Relaxed structures from a DFT study of Si on Se's site in Sb2Se3 (Pnma)

They can include metastable forms and reference structures, such as a clean host or a free molecule. Learned potentials proposed many of the starting structures, and made any amorphous part.

A periodic cell (Sb24Se35Si, charge +2), relaxed in r2SCAN+rVV10:
60
Lattice="0 0 -11.609 0 -11.9659 0 -12.0115 0 0" pbc="T T T"
Sb -4.248 -8.816 -11.321
Sb -4.285 -0.94 -11.249
Sb -4.277 -4.877 -11.092
Se -10.525 -5.089 -10.912
Se -10.483 -1.03 -10.881
Se -10.415 -9.156 -10.846
Se -6.653 -8.83 -10.272
Sb -0.023 -11.053 -10.093
Se -6.643 -0.875 -10.098
Se -6.669 -4.89 -9.972
Sb -11.692 -7.109 -9.569
Sb -11.742 -3.048 -9.603
Se -3.354 -10.897 -9.493
Se -3.461 -6.94 -9.372
Se -3.517 -2.825 -9.254
Sb -5.653 -10.67 -8.311
Se -9.507 -7.089 -8.003
Se -9.533 -3.038 -8.045
Sb -5.819 -2.923 -7.959
Sb -5.632 -6.851 -7.808
Se -0.651 -5.049 -7.303
Se -0.528 -1 -7.256
Se -8.569 -11.087 -7.173
Se -0.52 -9.087 -7.186
Se -4.431 -8.842 -6.523
Se -4.557 -4.846 -6.448
Sb -10.241 -5.042 -6.347
Se -5.055 -0.444 -6.312
Sb -10.254 -8.868 -5.951
Sb -10.265 -1.205 -6.042
Si -7.027 -11.326 -5.439
Sb -1.721 -11.032 -5.399
Sb -1.763 -7.049 -5.392
Sb -1.778 -3.074 -5.368
Se -7.53 -7.032 -5.256
Se -7.65 -3.116 -5.2
Se -11.404 -11.054 -4.193
Sb -6.145 -9.057 -4.181
Se -11.395 -6.971 -4.249
Se -11.44 -3.115 -4.233
Sb -6.33 -5.04 -3.965
Sb -6.627 -1.216 -3.662
Se -2.467 -9.029 -3.553
Se -2.517 -5.047 -3.566
Se -2.57 -1.074 -3.565
Se -8.454 -8.999 -2.449
Se -8.566 -4.951 -2.322
Se -8.737 -1.001 -2.159
Sb -0.266 -8.928 -2.09
Sb -0.366 -1.13 -2.122
Sb -0.406 -5.009 -1.861
Se -5.347 -10.952 -1.572
Se -5.32 -6.82 -1.477
Se -5.414 -3.012 -1.394
Se -1.519 -10.976 -0.755
Sb -7.803 -7.004 -0.708
Se -1.546 -7.047 -0.596
Se -1.593 -3.017 -0.569
Sb -7.732 -10.857 -0.53
Sb -7.819 -3.058 -0.431

A periodic cell (Sb24Se35Si, charge +4), relaxed in r2SCAN+rVV10:
60
Lattice="0 0 -11.609 0 -11.9659 0 -12.0115 0 0" pbc="T T T"
Sb -4.201 -8.906 -11.201
Sb -4.138 -1.087 -11.175
Se -10.538 -5.042 -10.959
Se -10.41 -0.998 -10.967
Se -10.429 -9.073 -10.898
Sb -4.232 -5.064 -10.94
Se -6.648 -1.073 -10.268
Sb -11.981 -11.025 -10.161
Se -6.627 -9.041 -10.191
Se -6.679 -4.856 -9.908
Sb -11.678 -2.993 -9.657
Sb -11.726 -7.067 -9.587
Se -3.285 -11.073 -9.488
Se -3.565 -7.079 -9.235
Se -3.498 -2.88 -9.187
Sb -5.768 -11.037 -8.529
Se -9.535 -7.032 -8.045
Se -9.477 -2.971 -8.045
Sb -5.843 -3.116 -7.946
Sb -5.907 -6.997 -7.753
Se -0.573 -9.034 -7.274
Se -0.653 -4.983 -7.346
Se -0.543 -0.916 -7.296
Se -8.283 -10.606 -7.075
Se -4.724 -9.112 -6.666
Se -4.606 -5.022 -6.51
Sb -10.225 -4.988 -6.399
Sb -10.323 -8.766 -5.994
Sb -10.316 -1.166 -6.04
Se -5.245 -0.316 -5.9
Si -6.508 -10.384 -5.669
Sb -1.764 -10.974 -5.453
Sb -1.789 -6.936 -5.455
Sb -1.785 -2.976 -5.469
Se -7.568 -7.141 -5.222
Se -7.514 -3.149 -5.101
Se -11.4 -3.006 -4.372
Se -11.466 -6.864 -4.28
Se -11.453 -10.969 -4.226
Sb -6.345 -5.167 -3.99
Se -2.585 -8.954 -3.63
Se -2.499 -4.925 -3.649
Se -2.544 -1.032 -3.608
Sb -6.229 -8.915 -3.528
Sb -6.141 -1.456 -3.464
Se -8.535 -1.012 -2.416
Se -8.551 -8.999 -2.306
Se -8.587 -5.12 -2.317
Sb -0.394 -8.876 -2.185
Sb -0.348 -1.055 -2.14
Sb -0.448 -4.957 -1.861
Se -5.362 -11.008 -1.627
Se -5.395 -3.233 -1.474
Se -5.384 -6.852 -1.223
Se -1.526 -10.962 -0.794
Se -1.618 -6.953 -0.631
Sb -7.853 -3.149 -0.592
Se -1.577 -2.934 -0.557
Sb -7.747 -11.094 -0.54
Sb -7.896 -7.035 -0.524

A periodic cell (Sb24Se35Si, charge -1, atomic moments summing to 0.5 μB), relaxed in r2SCAN+rVV10:
60
Lattice="0 0 -11.609 0 -11.9659 0 -12.0115 0 0" pbc="T T T"
Sb -4.312 -4.954 -11.207
Sb -4.279 -8.975 -11.112
Sb -4.281 -0.952 -11.102
Se -10.507 -9.044 -10.971
Se -10.492 -5.051 -10.977
Se -10.522 -1.05 -10.967
Se -6.67 -8.963 -10.069
Se -6.66 -4.963 -10.056
Se -6.671 -0.979 -10.048
Sb -11.739 -11.02 -9.6
Sb -11.653 -7.042 -9.582
Sb -11.675 -3.053 -9.604
Se -3.487 -10.953 -9.315
Se -3.451 -6.964 -9.336
Se -3.455 -2.96 -9.322
Se -9.528 -11.017 -8.087
Se -9.468 -7.026 -8.067
Se -9.49 -3.038 -8.078
Sb -5.609 -6.919 -7.797
Sb -5.628 -2.967 -7.8
Sb -5.748 -10.911 -7.703
Se -0.587 -9.008 -7.297
Se -0.612 -5.019 -7.301
Se -0.605 -1.023 -7.311
Se -4.474 -8.932 -6.414
Se -4.461 -4.938 -6.39
Se -4.521 -0.925 -6.388
Sb -10.233 -5.045 -6.255
Sb -10.161 -9.095 -6.223
Sb -10.208 -1.029 -6.243
Sb -1.702 -10.976 -5.397
Sb -1.698 -7.009 -5.377
Sb -1.718 -2.992 -5.357
Si -7.618 -10.961 -5.346
Se -7.558 -6.98 -5.176
Se -7.586 -3.052 -5.202
Se -11.307 -11.004 -4.354
Se -11.331 -7.013 -4.321
Se -11.339 -3.014 -4.327
Sb -6.45 -0.951 -3.957
Sb -6.386 -9.053 -3.932
Sb -6.392 -4.999 -3.826
Se -2.465 -9.002 -3.58
Se -2.474 -5 -3.571
Se -2.473 -0.996 -3.573
Se -8.534 -8.991 -2.262
Se -8.577 -0.971 -2.257
Se -8.556 -4.977 -2.232
Sb -0.327 -8.96 -1.955
Sb -0.32 -4.979 -1.98
Sb -0.327 -0.99 -1.954
Se -5.356 -10.959 -1.448
Se -5.352 -6.938 -1.426
Se -5.36 -2.989 -1.427
Se -1.541 -6.965 -0.65
Se -1.563 -10.95 -0.649
Se -1.545 -2.973 -0.65
Sb -7.756 -10.968 -0.463
Sb -7.746 -6.994 -0.438
Sb -7.756 -2.974 -0.442

A periodic cell (Sb24Se35Si, charge +1, atomic moments summing to 0.5 μB), relaxed in r2SCAN+rVV10:
60
Lattice="0 0 -11.609 0 -11.9659 0 -12.0115 0 0" pbc="T T T"
Sb -4.25 -1.042 -11.255
Sb -4.267 -8.998 -11.228
Sb -4.239 -5.023 -11.216
Se -10.452 -4.958 -10.953
Se -10.407 -0.978 -10.969
Se -10.466 -8.931 -10.92
Se -6.693 -4.944 -10.184
Se -6.618 -1.058 -10.135
Se -6.619 -9.02 -10.047
Sb -11.601 -10.957 -9.606
Sb -11.676 -6.932 -9.586
Sb -11.606 -2.944 -9.593
Se -3.472 -11.027 -9.367
Se -3.441 -3.035 -9.384
Se -3.527 -6.985 -9.347
Sb -5.718 -10.959 -8.075
Se -9.438 -10.915 -7.981
Se -9.509 -6.914 -8.029
Se -9.462 -2.922 -8.004
Sb -5.63 -3.095 -7.907
Sb -5.66 -7.037 -7.743
Se -0.648 -8.912 -7.298
Se -0.635 -4.905 -7.266
Se -0.617 -0.915 -7.258
Se -4.499 -1.045 -6.526
Se -4.649 -9.082 -6.418
Se -4.475 -5.032 -6.401
Sb -10.293 -8.884 -6.226
Sb -10.265 -4.931 -6.228
Sb -10.223 -0.888 -6.183
Sb -1.763 -10.879 -5.362
Sb -1.757 -6.876 -5.339
Sb -1.705 -2.877 -5.332
Se -7.605 -7.131 -5.169
Se -7.539 -3.231 -5.162
Si -7.908 -11.567 -4.494
Se -11.392 -10.898 -4.308
Se -11.381 -6.914 -4.302
Se -11.343 -2.913 -4.259
Sb -5.969 -1.325 -4.313
Sb -6.311 -5.198 -3.886
Sb -6.566 -9.219 -3.82
Se -2.534 -8.904 -3.539
Se -2.491 -4.905 -3.532
Se -2.472 -0.9 -3.522
Se -8.653 -0.638 -2.516
Se -8.643 -8.962 -2.178
Se -8.5 -5.078 -2.243
Sb -0.386 -8.879 -1.956
Sb -0.333 -4.892 -1.961
Sb -0.298 -0.901 -1.951
Se -5.368 -10.984 -1.46
Se -5.288 -3.049 -1.508
Se -5.367 -7.071 -1.446
Se -1.511 -10.875 -0.571
Se -1.541 -6.875 -0.595
Se -1.498 -2.893 -0.598
Sb -7.785 -10.989 -0.467
Sb -7.791 -7.017 -0.47
Sb -7.628 -3.147 -0.428

A periodic cell (Sb24Se35Si, charge +3, atomic moments summing to 0.6 μB), relaxed in r2SCAN+rVV10 with forces of up to 0.10 eV/Å left:
60
Lattice="0 0 -11.609 0 -11.9659 0 -12.0115 0 0" pbc="T T T"
Sb -4.244 -8.805 -11.297
Sb -4.267 -0.924 -11.237
Sb -4.26 -4.891 -11.068
Se -10.41 -9.177 -10.859
Se -10.518 -5.104 -10.92
Se -10.472 -1.053 -10.908
Se -6.651 -8.813 -10.257
Sb -0.009 -11.077 -10.108
Se -6.635 -0.852 -10.09
Se -6.675 -4.873 -9.977
Sb -11.681 -7.137 -9.569
Sb -11.733 -3.069 -9.621
Se -3.344 -10.884 -9.503
Se -3.479 -6.932 -9.354
Se -3.511 -2.817 -9.262
Sb -5.676 -10.672 -8.336
Se -9.498 -7.123 -8.007
Se -9.527 -3.054 -8.045
Sb -5.825 -2.933 -7.987
Sb -5.681 -6.85 -7.796
Se -0.635 -5.075 -7.318
Se -0.563 -1.02 -7.269
Se -0.526 -9.099 -7.204
Se -8.376 -11.082 -7.081
Se -4.492 -8.841 -6.535
Se -4.575 -4.849 -6.469
Sb -10.221 -5.077 -6.365
Se -5.008 -0.401 -6.341
Sb -10.314 -1.269 -6.041
Sb -10.275 -8.89 -5.942
Si -6.888 -11.306 -5.356
Sb -1.735 -11.05 -5.413
Sb -1.772 -7.051 -5.419
Sb -1.793 -3.096 -5.413
Se -7.527 -7.017 -5.245
Se -7.613 -3.037 -5.171
Se -11.406 -6.986 -4.275
Se -11.42 -3.104 -4.31
Se -11.421 -11.073 -4.194
Sb -6.123 -9.003 -4.098
Sb -6.341 -5.017 -3.955
Se -2.492 -9.031 -3.57
Se -2.496 -5.049 -3.589
Sb -6.517 -1.228 -3.558
Se -2.57 -1.103 -3.589
Se -8.446 -8.99 -2.454
Se -8.574 -4.945 -2.322
Se -8.701 -0.976 -2.191
Sb -0.291 -8.953 -2.127
Sb -0.385 -1.135 -2.113
Sb -0.407 -5.023 -1.843
Se -5.355 -10.939 -1.583
Se -5.327 -6.801 -1.483
Se -5.417 -3.027 -1.406
Se -1.528 -10.998 -0.766
Sb -7.808 -6.999 -0.71
Se -1.546 -7.048 -0.609
Se -1.602 -3.034 -0.562
Sb -7.744 -10.86 -0.533
Sb -7.824 -3.068 -0.437

A periodic cell (Sb24Se35Si, charge +3, atomic moments summing to 0.6 μB), relaxed in r2SCAN+rVV10:
60
Lattice="0 0 -11.609 0 -11.9659 0 -12.0115 0 0" pbc="T T T"
Sb -4.314 -8.881 -11.214
Sb -4.254 -4.95 -11.196
Sb -4.273 -0.935 -11.182
Se -10.442 -0.978 -10.978
Se -10.555 -5.038 -10.945
Se -10.461 -9.102 -10.824
Se -6.729 -4.839 -10.173
Sb -0.027 -11.044 -10.133
Se -6.719 -8.975 -10.138
Se -6.639 -0.941 -10.08
Sb -11.763 -7.043 -9.589
Sb -11.701 -2.984 -9.649
Se -3.416 -10.893 -9.411
Se -3.478 -2.949 -9.379
Se -3.615 -6.912 -9.344
Sb -5.713 -10.854 -8.101
Se -9.528 -2.941 -8.06
Se -9.552 -7.034 -8.043
Sb -5.703 -2.98 -7.945
Sb -5.754 -6.956 -7.672
Se -0.655 -9.029 -7.283
Se -0.668 -4.972 -7.332
Se -0.641 -0.95 -7.238
Se -8.35 -11.121 -6.557
Se -4.496 -0.931 -6.579
Se -4.625 -8.964 -6.408
Sb -10.237 -4.987 -6.431
Se -4.54 -4.949 -6.435
Sb -10.424 -8.785 -6.005
Sb -10.408 -1.209 -5.955
Sb -1.802 -10.96 -5.475
Sb -1.838 -6.956 -5.402
Sb -1.823 -2.994 -5.38
Se -7.61 -7.065 -5.177
Se -7.557 -3.061 -5.189
Si -7.512 -11.323 -4.468
Se -11.5 -10.974 -4.262
Se -11.437 -6.911 -4.311
Sb -5.792 -1.341 -4.295
Se -11.482 -3.101 -4.217
Sb -6.411 -5.073 -3.885
Sb -6.318 -9.019 -3.759
Se -2.567 -8.944 -3.576
Se -2.533 -5.007 -3.57
Se -2.521 -0.998 -3.575
Se -8.738 -0.387 -2.797
Se -8.581 -8.826 -2.249
Se -8.576 -4.949 -2.241
Sb -0.381 -8.894 -2.117
Sb -0.298 -1.071 -2.123
Sb -0.434 -4.986 -1.856
Se -5.382 -10.915 -1.539
Se -5.34 -2.959 -1.524
Se -5.399 -6.891 -1.438
Se -1.565 -10.957 -0.764
Sb -7.804 -10.866 -0.593
Se -1.6 -6.997 -0.581
Se -1.568 -2.953 -0.613
Sb -7.833 -6.913 -0.502
Sb -7.648 -3.066 -0.403

A periodic cell (Sb24Se35Si, charge +1, atomic moments summing to 0.5 μB), relaxed in r2SCAN+rVV10:
60
Lattice="0 0 -11.609 0 -11.9659 0 -12.0115 0 0" pbc="T T T"
Sb -4.272 -8.959 -11.221
Sb -4.27 -4.947 -11.235
Sb -4.283 -0.952 -11.213
Se -10.509 -5.04 -10.868
Se -10.462 -0.984 -10.863
Se -10.438 -9.092 -10.791
Se -6.665 -4.978 -10.162
Se -6.613 -8.999 -10.069
Se -6.628 -0.943 -10.06
Sb -0.037 -11.016 -10.034
Sb -11.728 -7.047 -9.558
Sb -11.728 -3.006 -9.58
Se -3.311 -10.96 -9.428
Se -3.445 -6.938 -9.401
Se -3.456 -2.984 -9.393
Se -9.545 -7.021 -7.973
Se -9.544 -2.982 -7.998
Sb -5.581 -6.923 -7.858
Sb -5.507 -10.923 -7.843
Sb -5.6 -2.972 -7.842
Se -9.044 -10.976 -7.35
Se -0.692 -4.982 -7.246
Se -0.609 -0.973 -7.151
Se -0.61 -8.996 -7.139
Se -4.4 -8.888 -6.451
Se -4.461 -4.939 -6.411
Se -4.434 -1.008 -6.424
Sb -10.277 -4.995 -6.319
Sb -10.319 -8.843 -5.956
Sb -10.314 -1.145 -5.991
Si -7.354 -11.009 -5.75
Sb -1.751 -10.951 -5.325
Sb -1.804 -6.951 -5.293
Sb -1.808 -2.973 -5.285
Se -7.575 -6.918 -5.23
Se -7.588 -3.111 -5.216
Se -11.406 -10.975 -4.164
Se -11.439 -6.906 -4.181
Se -11.447 -3.051 -4.162
Sb -6.505 -9.011 -4.093
Sb -6.55 -0.998 -4.071
Sb -6.328 -5.01 -3.812
Se -2.505 -8.967 -3.468
Se -2.553 -4.977 -3.455
Se -2.518 -0.991 -3.469
Se -8.584 -9.013 -2.327
Se -8.61 -0.952 -2.311
Se -8.532 -4.993 -2.228
Sb -0.273 -8.871 -2.052
Sb -0.274 -1.08 -2.062
Sb -0.394 -4.965 -1.845
Se -5.348 -10.949 -1.508
Se -5.359 -6.994 -1.511
Se -5.375 -2.955 -1.521
Se -1.505 -10.939 -0.694
Sb -7.741 -10.966 -0.52
Sb -7.73 -7.002 -0.477
Se -1.535 -6.988 -0.548
Sb -7.74 -2.988 -0.479
Se -1.535 -2.943 -0.539

A periodic cell (Sb24Se35Si, charge +1, atomic moments summing to 0.5 μB), relaxed in r2SCAN+rVV10:
60
Lattice="0 0 -11.609 0 -11.9659 0 -12.0115 0 0" pbc="T T T"
Sb -4.245 -8.873 -11.23
Sb -4.229 -4.875 -11.21
Sb -4.269 -0.924 -11.223
Se -10.423 -9.064 -10.997
Se -10.463 -5.092 -10.961
Se -10.478 -1.103 -10.949
Se -6.69 -4.995 -10.17
Se -6.614 -8.894 -10.118
Se -6.633 -0.905 -10.065
Sb -11.604 -11.038 -9.621
Sb -11.63 -7.092 -9.61
Sb -11.675 -3.089 -9.599
Se -3.478 -10.906 -9.363
Se -3.446 -6.896 -9.376
Se -3.538 -2.949 -9.33
Sb -5.727 -10.912 -8.054
Se -9.443 -11.039 -8.009
Se -9.482 -7.07 -8.023
Se -9.51 -3.072 -8.038
Sb -5.63 -6.836 -7.884
Sb -5.685 -2.886 -7.718
Se -0.621 -9.044 -7.267
Se -0.647 -5.056 -7.287
Se -0.647 -1.051 -7.308
Se -4.45 -8.868 -6.568
Se -4.486 -4.878 -6.39
Se -4.673 -0.839 -6.389
Sb -10.231 -9.095 -6.211
Sb -10.284 -5.068 -6.24
Sb -10.294 -1.103 -6.233
Sb -1.766 -11.027 -5.375
Sb -1.758 -3.059 -5.358
Sb -1.714 -7.053 -5.341
Se -7.549 -6.835 -5.183
Se -7.606 -2.928 -5.157
Si -7.865 -10.544 -4.588
Se -11.406 -11.042 -4.314
Sb -5.996 -8.749 -4.317
Se -11.348 -7.058 -4.283
Se -11.384 -3.048 -4.313
Sb -6.336 -4.875 -3.862
Sb -6.525 -0.849 -3.839
Se -2.538 -1.049 -3.554
Se -2.487 -9.041 -3.543
Se -2.498 -5.038 -3.545
Se -8.594 -9.422 -2.667
Se -8.517 -4.918 -2.217
Se -8.624 -1.022 -2.18
Sb -0.341 -5.016 -1.97
Sb -0.39 -1.031 -1.975
Sb -0.322 -9.009 -1.95
Se -5.332 -10.929 -1.472
Se -5.308 -6.905 -1.481
Se -5.374 -2.898 -1.446
Se -1.53 -10.985 -0.59
Se -1.524 -7.002 -0.615
Se -1.548 -3.027 -0.606
Sb -7.755 -10.96 -0.522
Sb -7.796 -2.954 -0.467
Sb -7.63 -6.8 -0.35

A periodic cell (Sb24Se35Si), relaxed in r2SCAN+rVV10:
60
Lattice="0 0 -11.609 0 -11.9659 0 -12.0115 0 0" pbc="T T T"
Sb -4.262 -4.975 -11.316
Sb -4.235 -9.021 -11.222
Sb -4.24 -0.947 -11.233
Se -10.479 -9.083 -10.883
Se -10.496 -5.04 -10.949
Se -10.498 -0.979 -10.922
Se -6.621 -4.986 -10.173
Sb -0.125 -11.008 -10.08
Se -6.6 -9.014 -10.11
Se -6.616 -0.987 -10.146
Sb -11.72 -3.014 -9.654
Sb -11.718 -7.038 -9.639
Se -3.224 -10.994 -9.484
Se -3.407 -6.963 -9.454
Se -3.424 -3.007 -9.464
Se -9.529 -7.033 -8.054
Se -9.529 -2.985 -8.073
Sb -5.53 -6.952 -7.901
Sb -5.544 -2.981 -7.885
Sb -5.549 -10.943 -7.718
Se -9.051 -10.975 -7.42
Se -0.675 -4.982 -7.309
Se -0.603 -9.001 -7.213
Se -0.602 -0.971 -7.226
Se -4.365 -8.89 -6.453
Se -4.431 -4.955 -6.464
Se -4.348 -1.05 -6.468
Sb -10.258 -5.011 -6.383
Sb -10.296 -1.141 -6.08
Sb -10.291 -8.877 -6.049
Si -7.374 -11.005 -5.757
Sb -1.73 -10.948 -5.392
Sb -1.779 -6.957 -5.364
Se -7.578 -6.928 -5.282
Se -7.577 -3.118 -5.268
Sb -1.784 -2.97 -5.347
Se -11.412 -6.902 -4.261
Se -11.373 -10.979 -4.24
Se -11.419 -3.055 -4.235
Sb -6.6 -9.044 -4.091
Sb -6.573 -0.996 -4.106
Sb -6.357 -5.03 -3.813
Se -2.464 -8.965 -3.538
Se -2.539 -4.979 -3.528
Se -2.477 -0.991 -3.532
Se -8.619 -9.016 -2.299
Se -8.535 -5.014 -2.252
Se -8.603 -0.974 -2.321
Sb -0.228 -8.863 -2.109
Sb -0.228 -1.082 -2.12
Sb -0.381 -4.969 -1.933
Se -5.372 -2.979 -1.568
Se -5.34 -10.962 -1.545
Se -5.363 -7.019 -1.548
Se -1.472 -10.933 -0.802
Se -1.524 -6.984 -0.621
Se -1.514 -2.943 -0.615
Sb -7.713 -11 -0.512
Sb -7.705 -7.033 -0.459
Sb -7.723 -2.999 -0.484

A periodic cell (Sb24Se35Si, charge -1, atomic moments summing to 0.5 μB), relaxed in r2SCAN+rVV10 with forces of up to 0.10 eV/Å left:
60
Lattice="0 0 -11.609 0 -11.9659 0 -12.0115 0 0" pbc="T T T"
Sb -4.326 -4.814 -11.207
Sb -4.287 -8.839 -11.121
Sb -4.297 -0.825 -11.109
Se -10.538 -9.129 -10.973
Se -10.521 -5.136 -10.974
Se -10.564 -1.131 -10.965
Se -6.674 -8.844 -10.063
Se -6.685 -4.853 -10.07
Se -6.684 -0.86 -10.04
Sb -11.77 -11.096 -9.59
Sb -11.667 -7.131 -9.566
Sb -11.715 -3.144 -9.614
Se -3.499 -10.843 -9.322
Se -3.471 -6.844 -9.337
Se -3.484 -2.851 -9.313
Se -9.555 -11.11 -8.076
Se -9.479 -7.12 -8.054
Se -9.532 -3.133 -8.079
Sb -5.634 -6.807 -7.805
Sb -5.662 -2.846 -7.8
Sb -5.776 -10.798 -7.714
Se -0.618 -9.096 -7.295
Se -0.639 -5.111 -7.3
Se -0.652 -1.112 -7.313
Se -4.491 -8.809 -6.427
Se -4.506 -4.821 -6.381
Se -4.556 -0.814 -6.387
Sb -10.268 -1.183 -6.254
Sb -10.162 -9.232 -6.209
Sb -10.265 -5.17 -6.242
Sb -1.72 -11.072 -5.4
Si -7.616 -10.815 -5.369
Sb -1.708 -7.123 -5.384
Sb -1.761 -3.112 -5.349
Se -7.582 -6.868 -5.171
Se -7.645 -2.954 -5.195
Se -11.333 -11.099 -4.337
Se -11.348 -7.095 -4.305
Se -11.373 -3.105 -4.327
Sb -6.377 -8.931 -3.938
Sb -6.544 -0.844 -3.932
Sb -6.419 -4.886 -3.829
Se -2.49 -9.082 -3.581
Se -2.511 -5.091 -3.567
Se -2.513 -1.088 -3.58
Se -8.543 -8.891 -2.273
Se -8.582 -4.868 -2.221
Se -8.635 -0.848 -2.233
Sb -0.349 -9.041 -1.964
Sb -0.353 -5.065 -1.987
Sb -0.371 -1.072 -1.968
Se -5.377 -10.852 -1.452
Se -5.36 -6.818 -1.427
Se -5.392 -2.866 -1.432
Se -1.587 -11.029 -0.655
Se -1.562 -7.046 -0.645
Se -1.574 -3.058 -0.647
Sb -7.775 -10.824 -0.451
Sb -7.759 -6.869 -0.451
Sb -7.776 -2.861 -0.416

A periodic cell (Sb48Se71Si, charge +1, atomic moments summing to 0.5 μB), relaxed in r2SCAN+rVV10:
120
Lattice="0 11.9659 11.609 0 11.9659 -11.609 -12.0115 0 11.609" pbc="T T T"
Se -0.617 10.956 -7.281
Se -0.641 14.927 -7.322
Sb -1.709 8.98 -5.355
Sb -1.769 12.938 -5.408
Sb -6.326 10.845 -3.836
Se -2.52 6.961 -3.557
Se -2.524 10.949 -3.568
Se -2.548 14.921 -3.574
Se -8.526 10.858 -2.275
Sb -0.385 2.958 -2.017
Sb -0.345 6.943 -2.009
Sb -0.344 10.937 -1.994
Sb -0.409 14.917 -1.969
Sb -0.385 18.908 -1.977
Se -5.357 8.879 -1.493
Se -5.363 12.878 -1.499
Se -5.378 16.814 -1.493
Se -1.531 4.963 -0.635
Se -1.524 8.944 -0.642
Se -1.561 12.919 -0.616
Se -1.573 16.919 -0.609
Se -1.549 20.912 -0.628
Sb -7.765 8.871 -0.494
Sb -7.761 12.846 -0.495
Sb -4.206 6.807 0.423
Sb -4.249 10.869 0.366
Sb -4.292 14.963 0.444
Sb -4.273 18.928 0.392
Se -10.452 10.933 0.618
Se -6.62 10.882 1.482
Se -6.664 14.856 1.54
Se -6.57 6.927 1.56
Sb -11.611 12.935 1.979
Se -3.444 4.874 2.236
Se -3.436 8.91 2.221
Se -3.5 12.885 2.249
Se -3.504 20.831 2.248
Se -3.593 16.925 2.278
Sb -5.761 12.932 3.519
Sb -5.646 8.79 3.629
Se -9.459 8.957 3.568
Se -9.443 12.934 3.588
Se -9.492 16.929 3.552
Sb -5.617 4.868 3.765
Sb -5.667 20.864 3.841
Sb -5.726 16.879 3.93
Se -0.656 6.951 4.301
Se -0.65 10.924 4.301
Se -0.651 14.926 4.29
Se -0.629 18.931 4.303
Se -4.47 10.904 5.036
Se -4.477 6.875 5.148
Se -4.469 2.868 5.162
Se -4.676 14.83 5.198
Se -4.489 18.866 5.234
Se -4.469 22.822 5.17
Sb -10.26 6.956 5.341
Sb -10.223 11.007 5.408
Sb -10.286 14.981 5.368
Sb -10.287 18.928 5.36
Sb -1.765 4.96 6.229
Sb -1.747 8.934 6.226
Sb -1.755 12.933 6.236
Sb -1.757 16.942 6.25
Se -7.537 4.839 6.383
Se -7.559 8.754 6.402
Se -7.548 20.826 6.446
Se -7.618 16.837 6.464
Si -7.816 12.418 7.087
Sb -5.919 10.619 7.235
Se -11.382 4.955 7.29
Se -11.345 8.955 7.322
Se -11.407 12.939 7.275
Se -11.391 16.921 7.281
Sb -6.33 2.842 7.71
Sb -6.315 6.802 7.678
Sb -6.51 14.754 7.796
Sb -6.366 18.816 7.782
Se -2.541 6.939 8.039
Se -2.513 10.948 8.044
Se -2.556 14.93 8.041
Se -8.685 11.411 8.998
Se -8.55 2.845 9.262
Se -8.501 6.852 9.305
Se -8.54 18.855 9.379
Se -8.584 14.995 9.465
Sb -0.357 10.936 9.626
Se -5.328 8.889 10.124
Se -5.371 12.888 10.142
Se -5.361 16.882 10.172
Sb -7.839 4.854 10.977
Se -1.532 12.934 10.991
Sb -7.789 12.92 11.117
Sb -7.742 16.888 11.232
Sb -7.644 8.778 11.254
Sb -4.277 10.875 12.033
Sb -4.273 14.798 11.991
Se -10.456 2.959 12.229
Se -10.452 6.949 12.211
Se -10.452 10.93 12.199
Se -10.492 18.922 12.247
Se -10.499 14.931 12.25
Se -6.744 6.93 12.979
Se -6.667 10.852 13.089
Se -6.638 14.86 13.118
Sb -11.645 4.961 13.572
Sb -11.636 8.948 13.56
Sb -11.652 12.914 13.572
Sb -11.676 16.933 13.617
Sb -11.631 20.927 13.625
Se -3.486 12.852 13.845
Se -9.486 8.945 15.16
Se -9.49 12.921 15.158
Se -9.488 16.926 15.157
Sb -5.653 12.858 15.398
Sb -10.278 10.941 16.959
Sb -10.288 14.922 16.956
Se -7.541 12.819 18.018
Se -11.386 8.937 18.906
Se -11.387 12.942 18.897
